First-principles data

crystal, space group, case, functional, remark, result, observed
CdZnSe2, P3m1, "(11-20) surface, 4.1 Å film", GGA-PBEsol, -, electron affinity 3.58 eV, -
InGaPSb, P3m1, "neutral P-on-In antisite, under -2.4% of biaxial strain in the (0001) plane (on the ordered crystal's own axes), 36-atom cell, from the pure elements", GGA-PBE, -, formation energy 1.92 eV, -
aluminium monoxycarbide, No. 187, "(11-20)-oriented surface, film thickness 6.9 Å", GGA-PBEsol, -, ionization potential 5.27 eV, -
ZrSnS₂Se₂, No. 156, "tin-site iron (next to 6 S), substituted fraction x = 1/6", rev-vdW-DF2, -, lattice constant a 3.724 Å; lattice constant c 23.42 Å; mean distance from the doped site to its 6 nearest neighbours 2.326 Å; change in volume per atom -3.268 %, -
Si₅C₃Ge₂, No. 8, "neutral carbon monovacancy (site 3 of 3), 30-atom supercell, referenced to the pure elements", PBE+D3(BJ), doubtful: it includes the strain energy of another functional's geometry, formation energy -1.42 eV, -
half-Heusler YAuSn, -, "neutral tin-on-gold antisite, calculated in a cell of 24 atoms", r2SCAN meta-GGA, -, mean outward shift of the defect site's first shell of neighbours 0.116 Å; largest shift of a host atom 0.133 Å, -
GeHfO₄, No. 216, "hafnium-site indium, substituted fraction x = 1/4", GGA-PBEsol, doubtful, substitution energy 8.31 eV, -
Li₄CaMgSi₂, No. 160, "neutral magnesium monovacancy, calculated in a cell of 32 atoms", PBE+D3(BJ), -, density of states within about 0.4 eV of the Fermi level 0.267 states/eV per atom, -
Ga₃AsSb₂, No. 119, "(1 0 0)-oriented surface, film thickness 8.5 Å", GGA-PBEsol, -, calculated smallest direct gap 0.404 eV, -
gallium monophosphide, -, "(110) film, thickness t ≈ 12 Å", GLLB-SC, -, calculated band gap 2.17 eV, -
NiGe, -, "(100) film, about 8 Å thick, with Al for the outermost Ge", DFT-LDA, -, work function 4.42 eV, -
ordered Mg₀.₅Cd₀.₅Cl₂, No. 12, "sheet, 2L", HSE06 hybrid DFT, -, calculated smallest direct gap 5.530 eV, -
α-germanium(II) sulfide, -, "sheet, 3L", HSE06@PBE, -, calculated band gap 1.92 eV, "GeS (Pnma): band gap 1.6 eV (nanostructure, 60 layers, absorption edge)"
Li2InGa2As, P3m1, "Ge substituting for Ga (next to 1 As, 3 In and 3 Li), 1 in 12", GGA-PBE, doubtful: it includes the strain energy of another functional's geometry, substitution energy 0.27 eV, -
In3GaSb4, P-43m, -, GGA-PBEsol, -, bulk modulus 45 GPa, -
In, I4/mmm, "(001) surface, 9.1 Å film", GGA-PBEsol, doubtful: it includes the strain energy of another functional's geometry, surface energy 0.56 J/m2, "In (I4/mmm): mean surface energy 0.674 J/m² (high temperature, near melting point)"
Cd₂Zn₃Se₄Te, No. 44, "(1 0 0)-oriented surface, film thickness 6.3 Å", LAK, -, ionization potential 5.74 eV, -
GaBP₂, No. 160, -, MACE-MPA-0+D3(BJ) (machine-learned potential), -, volume 15.3 Å³/atom, -
CdI2-type magnesium dibromide, No. 164, "sheet, 2L", GGA-PBE, -, electron affinity 2.62 eV, -
BaNiS₂, No. 129, "(1 0 0)-oriented surface, film thickness 8.8 Å", GGA-PBE, -, density of states within about 0.2 eV of the Fermi level 0.746 states/eV per atom, -
BiBr3, P-31m, "sheet, 1 layer", rSCAN, -, electron effective mass 0.52 m_e, -
pyrite-type osmium(IV) sulfide, -, "(0 0 1)-oriented surface, film thickness 11.3 Å", DFT-LDA, -, ionization potential 5.21 eV, -
Hf2ZrS2Se4, Cm, -, r²SCAN+D3(BJ), -, formation energy -1.67 eV/atom, -
LiMnAs, No. 129, "neutral arsenic monovacancy, calculated in a cell of 24 atoms", r2SCAN meta-GGA, not the ground state, density of states within about 0.4 eV of the Fermi level 0.561 states/eV per atom; spin polarisation near the Fermi level 0.75 %; net spin moment of the cell 28.11 μB; largest spin moment on one atom 3.688 μB, -
ordered Zr₁.₅Ti₀.₅N, No. 38, "(0 1 0)-oriented surface, film thickness 11.5 Å", MACE-MPA-0 (machine-learned potential), -, surface energy 1.95 J/m2, -
ordered CaTe₀.₅Se₀.₅, No. 123, -, LAK, -, bulk modulus 47 GPa, -
tetragonal TlSe, I4/mcm, "(101) surface, 10.8 Å film", MACE-MPA-0 (machine-learned potential), -, surface energy 0.25 J/m2, -
RbKTl₄Bi₂, No. 166, -, PET-OMat-S (machine-learned potential), -, shear modulus (Hill average) 3.16 GPa; Young's modulus (Hill average) 9.03 GPa; elastic constant C11 28.00 GPa; elastic constant C12 19.35 GPa; elastic constant C13 18.23 GPa; elastic constant C33 27.00 GPa, -
BN, P-6m2, "sheet, 1 layer", DFT-LDA, -, calculated band gap 4.61 eV, "BN (P-6m2): optical gap 5.83 eV (film, 1 layer, UV-vis absorption)"
GeBi₂Te₄, No. 160, "tellurium-site bromine (next to 3 Bi), substituted fraction x = 1/16", rVV10, -, lattice constant a 4.427 Å; lattice constant c 42.33 Å; mean distance from the doped site to its 3 nearest neighbours 3.103 Å; change in volume per atom 0.308 %, -
ordered In₀.₂₅Ga₀.₇₅Sb, No. 160, "gallium-site tin (site 2 of 3), substituted fraction x = 1/12", GGA-PBE, -, calculated gap between filled and empty levels 0.000 eV, -
MoSi2-type Ti₂Zn, No. 139, "(1 1 0)-oriented surface, film thickness 8.5 Å", GGA-PBE, -, mean distance to the nearest neighbour 2.719 Å; distance between the film's outermost nuclei 6.467 Å; shortest distance between two atoms 2.698 Å, -